Computed values

compound; symmetry; functional; remark; result; experiment
hexagonal GaFe₃YB; P6/mmm, hexagonal; r²SCAN; -; "maximum on-site magnetic moment 2.35 μB; magnetization 0.00 T; unsigned degree of spin polarisation at EF 0.00 %; energy of the lowest non-ferromagnetic order relative to the ferromagnetic state -42 meV per magnetic atom"; -
BaUPt2; Pmmn; r²SCAN; -; "maximum on-site magnetic moment 2.22 μB; magnetization 0.00 T; unsigned degree of spin polarisation at EF 0.00 %; energy of the lowest non-ferromagnetic order relative to the ferromagnetic state -20 meV per magnetic atom"; -
cubic AuNi₃N; Pm3̄m, cubic; PBEsol; the magnetic order is undecided; "maximum on-site magnetic moment 0.17 μB; magnetization 0.12 T; unsigned degree of spin polarisation at EF 20 %; energy of the lowest non-ferromagnetic order relative to the ferromagnetic state 2 meV per magnetic atom"; -
monoclinic MoSn₃₀NaSe₃₂; Cm, monoclinic; r2SCAN+rVV10; the magnetic order is undecided; "maximum on-site magnetic moment 1.98 μB; magnetization 0.02 T; energy of the lowest non-ferromagnetic order relative to the ferromagnetic state 0.0 meV per magnetic atom"; -
tetragonal Ba₄NaO₄; I4/m, tetragonal; r²SCAN; the magnetic order is undecided; "maximum on-site magnetic moment 0.05 μB; magnetization 0.05 T"; -
tetragonal NbNaK₂F₆; I4/m, tetragonal; r²SCAN; the magnetic order is undecided; "maximum on-site magnetic moment 0.99 μB; magnetization 0.15 T; energy of the lowest non-ferromagnetic order relative to the ferromagnetic state 1 meV per magnetic atom"; -
cubic Cu₄VZr; F4̄3m, cubic; r²SCAN; -; "maximum on-site magnetic moment 2.65 μB; magnetization 0.61 T; unsigned degree of spin polarisation at EF 11 %; energy of the lowest non-ferromagnetic order relative to the ferromagnetic state 89 meV per magnetic atom"; -
orthorhombic La₂N₃; Cmcm, orthorhombic; r²SCAN; the magnetic order is undecided; "maximum on-site magnetic moment 0.09 μB; magnetization 0.07 T; unsigned degree of spin polarisation at EF 38 %; energy of the lowest non-ferromagnetic order relative to the ferromagnetic state 2 meV per magnetic atom"; -
tetragonal Mn₄Si₇; P4̄c2, tetragonal; r²SCAN; -; "maximum on-site magnetic moment 0.67 μB; magnetization 0.00 T"; -
Na2Ir(OH)6; P-1; r2SCAN+rVV10; -; "maximum on-site magnetic moment 0.49 μB; magnetization 0.00 T; energy of the lowest non-ferromagnetic order relative to the ferromagnetic state -1 meV per magnetic atom"; -
rhombohedral Sr₃GeO; R3̄, rhombohedral; r2SCAN+rVV10; the magnetic order is undecided; "maximum on-site magnetic moment 0.12 μB; magnetization 0.00 T; unsigned degree of spin polarisation at EF 97 %"; -
monoclinic VRuLa₂O₆; P2₁/c, monoclinic; r²SCAN; -; "maximum on-site magnetic moment 0.94 μB; magnetization 0.10 T; energy of the lowest non-ferromagnetic order relative to the ferromagnetic state 2 meV per magnetic atom"; -
CuTa16Mo7O48; P1; r2SCAN+U; the magnetic order is undecided; "maximum on-site magnetic moment 2.40 μB; magnetization 0.12 T; energy of the lowest non-ferromagnetic order relative to the ferromagnetic state -3 meV per magnetic atom"; -
trigonal Hg₆NbCsP₁₃; P3̄, trigonal; r2SCAN+rVV10; -; "maximum on-site magnetic moment 1.65 μB; magnetization 0.00 T; energy of the lowest non-ferromagnetic order relative to the ferromagnetic state -150 meV per magnetic atom"; -
monoclinic GaNi₃Bi₇SiO₂₄; P2/c, monoclinic; r2SCAN+U; the magnetic order is undecided; "maximum on-site magnetic moment 1.68 μB; magnetization 0.00 T; unsigned degree of spin polarisation at EF 0.00 %; energy of the lowest non-ferromagnetic order relative to the ferromagnetic state -5 meV per magnetic atom"; -
rhombohedral Ni₆Li₂O₇; R3̄m, rhombohedral; r2SCAN+U+rVV10; -; "maximum on-site magnetic moment 1.67 μB; magnetization 0.00 T; energy of the lowest non-ferromagnetic order relative to the ferromagnetic state -91 meV per magnetic atom"; -
orthorhombic EuKSi; Cmcm, orthorhombic; r2SCAN+rVV10; -; "maximum on-site magnetic moment 6.85 μB; magnetization 0.76 T; unsigned degree of spin polarisation at EF 62 %; energy of the lowest non-ferromagnetic order relative to the ferromagnetic state 8 meV per magnetic atom"; -
tetragonal CoS₂; P4₂/nmc, tetragonal; r2SCAN+rVV10; -; "maximum on-site magnetic moment 1.42 μB; magnetization 0.00 T; unsigned degree of spin polarisation at EF 0.00 %; energy of the lowest non-ferromagnetic order relative to the ferromagnetic state -34 meV per magnetic atom"; "CoS2 (cubic pyrite, Pa-3): saturation moment per atom 0.3 μB; CoS2 (pyrite type, Pa-3): ordered moment 0.9 μB (for Co, neutron diffraction and NMR)"
rhombohedral Al₁₀Mg₃Y₆Gd₆Si₆O₄₈; R3̄, rhombohedral; r²SCAN; the magnetic order is undecided; "maximum on-site magnetic moment 6.83 μB; magnetization 0.00 T; energy of the lowest non-ferromagnetic order relative to the ferromagnetic state 0.0 meV per magnetic atom"; -
trigonal ReNiSbO₇; P3̄, trigonal; r2SCAN+U+rVV10; -; "maximum on-site magnetic moment 1.72 μB; magnetization 0.00 T; energy of the lowest non-ferromagnetic order relative to the ferromagnetic state -2 meV per magnetic atom"; -
tetragonal Cr₄Sr₃P₄; I4/mmm, tetragonal; r2SCAN+rVV10; -; "maximum on-site magnetic moment 2.81 μB; magnetization 0.00 T; unsigned degree of spin polarisation at EF 0.00 %; energy of the lowest non-ferromagnetic order relative to the ferromagnetic state -213 meV per magnetic atom"; -
tetragonal Os₂Ti₅O₂; I4/mmm, tetragonal; r²SCAN; -; "maximum on-site magnetic moment 0.63 μB; magnetization 0.00 T; unsigned degree of spin polarisation at EF 0.00 %; energy of the lowest non-ferromagnetic order relative to the ferromagnetic state -29.9 meV per magnetic atom"; -
rhombohedral PtNi₃Mg₂; R3̄m, rhombohedral; r²SCAN; the magnetic order is undecided; "maximum on-site magnetic moment 0.34 μB; magnetization 0.14 T; unsigned degree of spin polarisation at EF 19 %; energy of the lowest non-ferromagnetic order relative to the ferromagnetic state 2 meV per magnetic atom"; -
cubic NiGe₂F₆; Pa3̄, cubic; r2SCANh; -; "maximum on-site magnetic moment 1.76 μB; magnetization 0.00 T; energy of the lowest non-ferromagnetic order relative to the ferromagnetic state -2 meV per magnetic atom"; -